Computed values

- NbTaN₂ in Imm2, (001) plane strained biaxially by -2%: DFT-PBEsol lattice constant a 2.830 Å, lattice constant b 2.831 Å, lattice constant c 10.32 Å, density 12.13 g/cm³, mean distance to the nearest neighbour 2.175 Å, shortest distance from N to its first shell of neighbours 2.170 Å
- AuSi₄P₂ in C2/m: DFT (r2SCAN) lattice constant a 13.10 Å, lattice constant b 3.410 Å, lattice constant c 6.047 Å, density 4.934 g/cm³, mean distance to the nearest neighbour 2.326 Å, β of the conventional cell 112.3 °
- Ga₅In₃Sb₅As₃ in Pmm2: DFT (r2SCAN) lattice constant a 4.322 Å, lattice constant b 4.335 Å, lattice constant c 24.55 Å, density 5.510 g/cm³, mean distance to the nearest neighbour 2.623 Å, shortest distance from Ga to its first shell of neighbours 2.536 Å
- Zn₈NbMn₃ in P3m1, at p = 5 GPa: DFT (r2SCAN) lattice constant a 4.912 Å, lattice constant c 8.005 Å, density 7.752 g/cm³, mean distance to the nearest neighbour 2.549 Å, shortest distance from Mn to its first shell of neighbours 2.798 Å, longest distance from Mn to its first shell of neighbours 3.064 Å
- In₅P₂Bi₂Sb in C2: DFT (r2SCAN) lattice constant a 14.16 Å, lattice constant b 6.378 Å, lattice constant c 10.02 Å, density 6.067 g/cm³, mean distance to the nearest neighbour 2.668 Å, β of the conventional cell 134.7 °
- YFe₂O in Imma, -1% uniaxial deformation along [010]: DFT-PBEsol lattice constant a 4.885 Å, lattice constant b 6.916 Å, lattice constant c 6.557 Å, density 6.494 g/cm³, mean distance to the nearest neighbour 1.992 Å, shortest distance from O to its first shell of neighbours 1.735 Å
- Nb₂FeCa₃O₉ in P-3m1, at p = 3 GPa: DFT-PBEsol lattice constant a 5.534 Å, lattice constant c 6.808 Å, density 4.652 g/cm³, mean distance to the nearest neighbour 2.099 Å, shortest distance from Fe to its first shell of neighbours 1.965 Å, longest distance from Fe to its first shell of neighbours 1.965 Å
- Sn₄Mg₃GeO₈ in Pm, at p = 3 GPa: rev-vdW-DF2 lattice constant a 6.145 Å, lattice constant b 3.364 Å, lattice constant c 11.80 Å, density 5.101 g/cm³, mean distance to the nearest neighbour 2.029 Å, shortest distance from Mg to its first shell of neighbours 1.926 Å
- L12 PtFe₃ in Pm-3m, parallel magnetic moments: DFT-PBEsol lattice constant a 3.672 Å, density 12.16 g/cm³, mean distance to the nearest neighbour 2.597 Å [expt.: PtFe3 (Pm-3m): a = 3.727 Å]
- AgSb₂Br₁₂ in P-1, (001) plane strained biaxially by -1.2%: r2SCAN+D3(BJ) lattice constant a 6.678 Å, lattice constant b 6.956 Å, lattice constant c 11.35 Å, density 4.786 g/cm³, mean distance to the nearest neighbour 2.566 Å, shortest distance from Br to its first shell of neighbours 2.507 Å
- C2Cl4N3P in Cmcm: HSE06+D3 lattice constant a 7.286 Å, lattice constant b 12.87 Å, lattice constant c 8.765 Å, density 1.930 g/cm³, mean distance to the nearest neighbour 1.553 Å, shortest distance from Cl to its first shell of neighbours 1.721 Å
- GaAgS₂ in P3m1, -1.5% uniaxial deformation along [11-20]: hybrid DFT (HSE06) lattice constant a 3.751 Å, lattice constant c 6.803 Å, density 5.064 g/cm³, mean distance to the nearest neighbour 2.402 Å, shortest distance from Ag to its first shell of neighbours 2.445 Å, longest distance from Ag to its first shell of neighbours 2.773 Å [expt.: unstrained GaAgS2 (chalcopyrite, I-42d): density 4.72 g/cm³ (X-ray)]